Computed values

According to HSE06, Cs2SnGeBr6 [R3m] has a calculated band gap of 1.04 eV. Measurements on Cs2SnGeBr6 (alloy, Pm-3m) find a band gap of 1.9 eV (diffuse reflectance). According to HSE06, AsHgK [P63/mmc] has a calculated band gap of 0.00 eV. As measured, it has a band gap of 0.14 eV (single crystal, thermal activation fit of resistivity). At the PBEsol level, CuSnTh [P-6m2] shows a calculated band gap of 0.00 eV. According to r²SCAN, KNb3O12Th2 [Cmc21] has a calculated band gap of 3.48 eV. According to r²SCAN, Ca5Pd2 [C2/c] has a calculated band gap of 0.00 eV. At the HSE06 level, inverse spinel O4SnZn2 [Imma] shows a calculated band gap of 2.82 eV. According to HSE06+D3, CaI4Sn [Pmm2] has a calculated band gap of 1.78 eV. According to HSE06+D3, Br5CsGe2 [P21/m] has a calculated band gap of 2.73 eV. At the PBEsol level, GePt2 [I4/mmm] shows a calculated band gap of 0.00 eV. According to r²SCAN+rVV10, Ac2O2Te [I4/mmm] has a calculated band gap of 2.62 eV. According to HSE06 with spin-orbit coupling, INaSnTe [P4/nmm] has a calculated band gap of 0.54 eV. According to HSE06, Br6IrTl [R-3m] has a calculated band gap of 1.32 eV. According to DD-r²SCANH with spin-orbit coupling, As2H4KNa [I4/mcm] has a calculated band gap of 3.74 eV. According to HSE06, O6Rb2ReSc [Fm-3m] has a calculated band gap of 2.65 eV. At the HSE06 level, CaCl2 [I-42d] shows a calculated band gap of 6.37 eV. Measurements on CaCl2 (Pnnm) find a band gap of 10.5 eV (single crystal, XPS and quantum yield). At the DD-r²SCANH with spin-orbit coupling level, Cs2PdS2 [Immm] shows a calculated band gap of 2.60 eV. At the HSE06 level, brezinaite (Cr3S4) shows a calculated band gap of 0.00 eV. According to HSE06, KN3 [C2/m] has a calculated band gap of 5.46 eV. At the r²SCAN level, Cd2CsSb2 [I4/mmm] shows a calculated band gap of 0.00 eV. At the G0W0 with spin-orbit coupling level, AuO2Sc [R-3m] shows a calculated band gap of 3.17 eV. At the r²SCAN+rVV10 level, antiperovskite CLa3Sn shows a calculated band gap of 0.00 eV. At the r²SCAN level, Al8Ir7Os [Pm-3m] shows a calculated band gap of 0.00 eV. At the r²SCAN level, BaF6KSc [Imm2] shows a calculated band gap of 6.34 eV. According to r²SCAN+rVV10, Cu3KSe2 [C2/m] has a calculated band gap of 0.37 eV.